First-principles data

* HfNbSi2C4 in P3m1, #156: PBEsol atomic volume 12.6 Å3/atom
* PtNiGe in Pm: PBEsol min. Pt–1NN distance 2.405 Å, distance from Pt to its farthest first-shell neighbor 2.990 Å
* KMnP in P4/nmm, #129, under an applied pressure of 4 GPa: PBE (remark: not the ground state) DOS within ~0.2 eV of EF 0.603 states/eV per atom, spin polarization near the Fermi level -28.80 %, largest single-site spin moment (m_max) 1.475 μB [experiment: KMnP (P4/nmm) at ambient pressure: ordered moment = 3.96 μB (powder, for Mn, 12 K, neutron diffraction)]
* Mg3CdZn2O6 in Cm, +1% biaxial strain in the (001) plane: PBE0@PBE calculated Eg 3.63 eV
* Ag2CuSn in Pmm2, #25, biaxially strained by -2% in the (001) plane: PBE atomic volume 17.7 Å3/atom
* AgBiAsI in R3m, #160, with the lattice vectors of AgBiPI: r²SCAN+D4 lowest optical-branch frequency at the BZ center (negative for an imaginary mode) 54.03 cm⁻¹
* Cu2InAlO4 in Imm2, #44, biaxially strained by -1% in the (100) plane: LDA calculated Eg (direct) 1.101 eV
* In2AlP3 in P3m1, #156: PBEsol theoretical density 4.096 g/cc, mean distance to the closest neighbouring atom 2.458 Å, cell parameter a 4.047 Å, c lattice constant 19.99 Å, mean P-site bond distance (CN = 4) 2.486 Å
* Ni2GeSi2 in I4/mmm, #139: MACE-MPA-0 (machine-learned potential) (remark: doubtful: it relaxed to a cell whose proportions differ from the given one's by over 8%) bulk modulus K 119 GPa
* PtZrSe4 in P-3m1, #164: LDA ΔHf -0.89 eV atom⁻¹
* Pb2FeO3 in Immm, #71: PBEsol DOS within ~0.2 eV of EF 0.441 states/eV per atom, spin polarization near the Fermi level -62.88 %, largest single-site spin moment (m_max) 2.743 μB
* YLu2AlN4 in R3m: PBE atomic volume 12.6 Å3/atom